Benchmark for AgHgVO4 (C2)

Volume: calculated: DFT-PBE 15.03 Å³/atom; DFT (r2SCAN) 14.19 Å³/atom; r2SCAN+rVV10 13.86 Å³/atom | lab: 14.04 Å³/atom (293 K, diffraction)